Computed values

formula, symmetry, system, theory, remark, result, measured
trigonal Al3Ag2Co, P3m1, "neutral vacant silver site (VAg) (next to 6 Ag, 3 Al and 3 Co), relative to the pure elements, supercell of 24 atoms", PBEsol, -, E_form 1.0 eV, -
MgHg3S3O, P3m1, -, PBEsol, doubtful, C44 10.06 GPa; ν (Hill average) 0.420; isotropic aggregate VP 3.382 km s⁻¹; polycrystalline transverse sound velocity 1.258 km s⁻¹; Debye temperature (elastic) 151.0 K, -
hexagonal tantalum disilicide, -, "(0001) surface, 6.6-Å-thick slab", PBEsol, -, work function φ 4.5 eV, TaSi2 (P6222): work function = 4.71 eV (298 K)
Ca2NBr, R-3m, -, PBEsol, -, E_f -1.6 eV atom⁻¹, -
NaTl-type CdLi, -, "(111) surface, 15.3-Å-thick slab", rSCAN, doubtful: it includes the strain energy of another functional's geometry, E_surf 1.1 J/m², -
orthorhombic AlGaInAsSb2, C222, -, PBEsol, doubtful: the cell and its end members may not have kept one structure, "energy of mixing ΔE_mix (reference states: In2AlAsSb2 and Ga2AlAsSb2, both in space group F222) 9.791 meV per atom", -
triclinic Ge2Si, P-1, "tin replacing germanium (SnGe) (site 3 of 4), 1 of 16 replaced", PBE, doubtful, ΔE_sub 0.4 eV, -
triclinic ordered Si0.5Ge0.5, P1, -, PBE0@PBE, -, calculated largest eigenvalue gap in the neighborhood of the Fermi level 1.630 eV; calculated occupied-unoccupied gap 1.630 eV, "Si0.5Ge0.5 (alloy, amorphous): optical gap = 1.43 eV (film, hydrogenated a-Si,Ge:H, about 50 at.% Ge, magnetron sputtered, Tauc plot)"
IrNiSi2, Pmn21, "Pt substituting for Ni, 25% Pt", PBE, -, D(E) averaged from about 0.4 eV below to about 0.4 eV above EF 0.212 states/eV per atom, -
Ti2PtNiSi2, Pmc21, "(010) surface, 21.7 Å film", r2SCAN, doubtful: it includes the strain energy of another functional's geometry, E_surf 2.6 J/m², -
triclinic Al4Mg, P-1, "(010) surface, 9.4-Å-thick slab", LDA, -, work function φ 4.0 eV, -
ScAl3C3, P63/mmc, "Sn substituting for Al (4-fold site), 1 in 18", optB88-vdW, doubtful: it includes the strain energy of another functional's geometry, ΔE_sub 3.3 eV, -
triclinic ordered CsGeI0.5ClBr1.5, P1, -, LDA, -, "energy of mixing ΔE_mix (reference states: Cs2Ge2Cl3Br3 and Cs2Ge2I3Br3, both in space group Cm) 7.592 meV per atom", -
rhombohedral ordered Na0.5Li0.5Ta0.5Nb0.5O3, R3, "lead replacing sodium (PbNa), 1 of 4 replaced", PBE, -, unit-cell parameter a 5.469 angstrom; length of lattice vector c 13.91 angstrom; avg. dopant–NN distance (6 neighbors) 2.589 angstrom; per-atom volume change ΔV/V0 2.746 %, -
trigonal ordered Sc0.5In0.5N, P3m1, -, PBEsol, -, E_f -0.9 eV atom⁻¹, -
CdCl2, P-3m1, -, PBE+D3(BJ), -, mean atomic volume 25 Å³/atom, CdCl2 (R-3m): volume = 24.94 Å³/atom (diffraction)
wurtzite aluminium nitride, -, "(10-10) surface, 10.8-Å-thick slab", PBE+D3(BJ), -, calculated bandgap 2.6 eV, "bulk AlN (wurtzite, P63mc): band gap = 6.2 eV (298 K)"
CdZnSSe, R3m, "Al substituting for Zn, 1 in 7", PBE+D3(BJ), doubtful: it includes the strain energy of another functional's geometry, ΔE_sub 0.4 eV, -
NiPtGe2, -, "thin (010)-oriented layer, approximately 11 Å thick, indexed in the unit cell of the ordered structure", PBE, -, D(E) averaged from about 0.2 eV below to about 0.2 eV above EF 0.376 states/eV per atom, -
zinc blende gallium monoarsenide, -, "(110) surface, 8.0-Å-thick slab", r2SCAN, -, CBM depth below vacuum 4.0 eV, "electron affinity = 4.07 eV (single crystal, (110) face, photoelectric threshold minus gap)"
hexagonal titanium monoaluminide, P-6m2, -, PBEsol, -, D(E) averaged from about 0.4 eV below to about 0.4 eV above EF 1.072 states/eV per atom, -
orthorhombic ordered PdGe0.5Si0.5, Pmn21, "indium replacing germanium (InGe), doped with 12.5% indium", r2SCAN, -, unit-cell parameter a 3.440 angstrom; b 5.814 angstrom; length of lattice vector c 6.255 angstrom; avg. dopant–NN distance (8 neighbors) 2.765 angstrom; per-atom volume change ΔV/V0 1.099 %, -
monoclinic ordered WS0.5SeTe0.5, Cm, "2D slab, layer count 1", rev-vdW-DF2, doubtful, ionization potential 5.0 eV, -
MgCdHg3S5, Imm2, -, r²SCAN+D4, -, mean atomic volume 25 Å³/atom, -